DFT-PBEsol run on LiAgSb2O6 in R32 finished: ΔH_f = -1.4 eV per atom
DFT-PBEsol run on Li1 Na1 O6 Ta2 in R3, no. 146 (remark: doubtful) finished: electron effective mass = 0.84 m_e
DFT-PBEsol run on monoclinic MnV₂O₆, (010) plane strained biaxially by -3% finished: maximum spin magnetic moment on a single atom = 4.047 Bohr magnetons, strain energy E_s = 11.15 meV/atom, ⟨σ_∥⟩ (tension positive) = -5.701 GPa
DFT-PBE run on Pt1 S4 Sn1, ultrathin sheet, in-plane ε_xx = ε_yy = +1% finished: EA = 4.9 eV
PBE0@PBE run on CuAu-ordered GaAlN₂ finished: theoretical band-gap energy = 4.6 eV
MACE-MPA-0 (machine-learned potential) run on Co1 Fe1 Ni2 in Fm3̄m, no. 225 finished: mean atomic volume = 11 Å³ per atom
DFT-PBE run on Ba1 Te3 Zr1 in P6₃/mmc, no. 194 (remark: doubtful: it includes the strain energy of another functional's geometry) finished: ΔH_f = -1.2 eV per atom
DFT-PBEsol run on AgAuSn8 in C222 finished: mean atomic volume = 25 Å³ per atom
GFN1-xTB (tight binding) run on TiSi5N8 in I-4, at 6 GPa (remark: doubtful) finished: reciprocal of the direction-averaged inverse hole effective mass = 2.707 m_e
DFT-PBEsol run on ZrSnS4 in Pc finished: mean atomic volume = 20 Å³ per atom
vdW-DF-C09 run on CaF2-type NiSi₂, (111) plane strained biaxially by +1.5% finished: mean atomic volume = 14 Å³ per atom [measured: unstrained NiSi2 (Fm-3m): volume = 13.17 Å³/atom (diffraction)]
DFT-PBE run on YGa2N3 in Immm finished: reciprocal of the direction-averaged inverse hole effective mass = 0.264 m_e